| Crystal | Space group | System | Theory | Average volume per atom [Å^3/atom] | lab value |
|---|---|---|---|---|---|
| wurtzite InN | P63mc | - | GGA-PBEsol | 15.4 | volume 15.39 Å³/atom (diffraction) |
| RuCoNiSi$_{6}$ | P3m1 | at p = 3 GPa | GGA-PBE | 13.5 | - |
| AgNaO | P4/nmm | - | MACE-MPA-0 (machine-learned potential) | 15.4 | AgNaO (I-4m2): volume 17.37 Å³/atom (diffraction) |
| VSnSe$_{4}$ | P$\bar{3}$m1 | - | PBE+D3(BJ) | 22.4 | - |